Simulation summary

| Formula | Symmetry | System | Theory | Remark | Result | measured |
|---|---|---|---|---|---|---|
| F-43m AlSb(110)/I-42d CuInS2(110) heterojunction | - | - | r²SCAN+rVV10 with HSE06 band edges | - | valence offset (film less substrate) 0.178 eV; conduction offset (film less substrate) 0.544 eV | - |
| SrTi0.25Hf0.75O3/Ba0.5Sr0.5Zr0.75Sn0.25O3 heterojunction, pseudomorphic on SrTi0.25Hf0.75O3(001) | - | - | a dielectric-dependent hybrid with spin–orbit coupling | - | hole barrier from the first layer into the second 0.279 eV; calculated first layer's gap 4.86 eV; calculated second layer's gap 6.15 eV | - |
| R32 Ni3S2(10-11) grown on Pnma ThS2(100) | - | - | r²SCAN+rVV10 | - | shortest distance across 2.22 Å; interface dipole -0.440 eV | - |
| P4_12_12 MgAs4(100)/F-43m ZnSe(110) heterojunction | - | - | r²SCAN+rVV10 with HSE06 band edges | - | valence offset (film less substrate) 1.03 eV; conduction offset (film less substrate) 0.0892 eV | - |
| R-3m LiCoO2(10-14) grown on P-4m2 AlInP2(100) [zincblende (110)], coincidence cell 3 | - | - | r²SCAN+rVV10 | - | work of separation 1.74 J/m²; shortest distance across 1.81 Å; interface dipole -0.737 eV | - |
| β-Ga1.25Al0.75O3/β-AlGa0.75In0.25O3 heterojunction, pseudomorphic on β-Ga1.25Al0.75O3(−201) | - | - | a dielectric-dependent hybrid with spin–orbit coupling | - | electron barrier from the first layer into the second 0.00950 eV; calculated first layer's gap 5.95 eV; calculated second layer's gap 5.83 eV | - |
| monolayer MgBr2 stacked on monolayer ZrNCl | - | - | r²SCAN+rVV10 with HSE06 band edges | this method failed a lab check: barrier for holes | hole barrier from the lower sheet into the upper 0.622 eV | - |
| Al0.875Ga0.125P0.75Sb0.25/Ga0.0625Al0.9375As heterojunction, pseudomorphic on AlAs0.625P0.375(001) | - | - | HSE06 with spin–orbit coupling | - | electron barrier from the first layer into the second 0.141 eV; hole barrier from the first layer into the second 0.231 eV; calculated first layer's gap 1.50 eV; calculated second layer's gap 1.87 eV | - |
| trigonal Mg2 O3 Zn1 | P-3m1 | - | r2SCAN meta-GGA | - | density 4.75 g/cm³; energy above competing phases 34 meV/atom; cohesive energy 4.73 eV/atom | - |
| 4H-SiC/CaHfO3 interface | - | - | dielectric-dependent PBE0 | a learned potential made the glass | calculated insulator gap 5.95 eV | - |
| Hf3SiO8 | P-43m | - | HSE06 hybrid DFT | - | calculated band gap 6.0 eV | - |
| P-4m2 InGaSb2(100) [zincblende (110)] grown on P4_2/mnm NiF2(100) | - | - | r²SCAN+rVV10 | - | work of separation 0.712 J/m²; shortest distance across 2.09 Å; interface dipole -0.986 eV | - |
| Pbam Ru5Si3(010) grown on P4/nmm ZrSiS(001) | - | - | r²SCAN+rVV10 | - | work of separation 1.37 J/m²; shortest distance across 2.29 Å; contact potential -0.0921 eV | - |
| fcc nickel | - | spin polarisation off | r2SCAN meta-GGA | - | volume 10 Å³ per atom | Ni (Fm-3m): volume = 10.94 Å³/atom (diffraction) |
| NiSb on top of SiO2 | - | - | r²SCAN with HSE06 band edges | a learned potential made the glass; doubtful | hole barrier 4.65 eV | - |
| GaTa on top of ZrO2 | - | - | r²SCAN with HSE06 band edges | a learned potential made the glass; doubtful | hole barrier 3.86 eV | - |
| I4/m XeIF7(112) on Pm-3m BaSnO3(110) | - | - | r²SCAN+rVV10 | - | work of separation 1.35 J/m²; shortest distance across 1.92 Å; interface dipole 0.695 eV | - |
| R-3m RbDyO2(0001)/R-3m Al4C3(0001) heterojunction | - | - | r²SCAN+rVV10 with HSE06 band edges | 4f levels left out | valence offset (film less substrate) 1.64 eV; conduction offset (film less substrate) 4.54 eV | - |
| GaP/AlAs0.3125P0.6875 on AlAs0.0625P0.9375(001) | - | - | HSE06 with spin–orbit coupling | - | electron barrier from the first layer into the second -0.481 eV; hole barrier from the first layer into the second 0.381 eV; calculated first layer's gap 2.11 eV; calculated second layer's gap 2.01 eV | - |
| Fm-3m Ag(110) grown on F-43m TiCoSb(110) | - | - | r²SCAN+rVV10 | - | shortest distance across 2.56 Å; interface dipole -0.0443 eV | - |
| P4mm PbTiO3(210) grown on I-4 Cu2ZnGeTe4(001) | - | - | r²SCAN+rVV10 | - | work of separation 1.13 J/m²; shortest distance across 1.81 Å; interface dipole -0.818 eV | - |
| P6_3/mmc Zn(0001) grown on P-4m2 CdZnTe2(100) [zincblende (110)] | - | - | r²SCAN+rVV10 | - | shortest distance across 2.69 Å; interface dipole -0.381 eV | - |
| orthorhombic As2 Ga2 O7 Sr1 | Pnma | - | derived from HSE06 and from an estimate of the branch point (r²SCAN) | - | shifted height of the branch point above the conduction-band bottom -2.396 eV | - |
| P6/mmm YCu5(0001) grown on Im-3m W(111) | - | - | r²SCAN+rVV10 | - | work of separation 3.87 J/m²; shortest distance across 2.38 Å; contact potential 0.295 eV | - |